* Ni4Be3Si3 (space group Pm): DFT (PBEsol) volume per atom 11 Å^3/atom
* monoclinic CuKTe2Zn (space group No. 8): r2SCAN+rVV10 volume per atom 27 Å^3/atom
* hexagonal Ba5BiIn3Tl2 (space group No. 187): DFT (r2SCAN) volume per atom 37 Å^3/atom
* monoclinic BiC2KO6 (space group No. 15): hybrid DFT (HSE06) volume per atom 15 Å^3/atom
* rhombohedral Cr2LiO6W (space group No. 146): DFT (r2SCAN) volume per atom 10 Å^3/atom
* orthorhombic I2La2MgSi2 (space group No. 71): r2SCAN+rVV10 volume per atom 29 Å^3/atom
* monoclinic Hg2MoO4·H2O (space group No. 15), spin-restricted: r2SCAN+rVV10 volume per atom 15 Å^3/atom
* MnAl2Te4 (space group I-4): r2SCAN+rVV10 volume per atom 31 Å^3/atom
* monoclinic Na5NpO6 (space group No. 12): DFT (r2SCAN) volume per atom 13 Å^3/atom; vs experiment: volume = 13.07 Å³/atom (298 K, diffraction)
* tetragonal Au2CaPd4Y (space group No. 139): DFT (r2SCAN) volume per atom 18 Å^3/atom
* hexagonal Au2BaLaSb2 (space group No. 187): DFT (PBEsol) volume per atom 28 Å^3/atom
* tetragonal P2RbRh2 (space group No. 123): r2SCAN+rVV10 volume per atom 20 Å^3/atom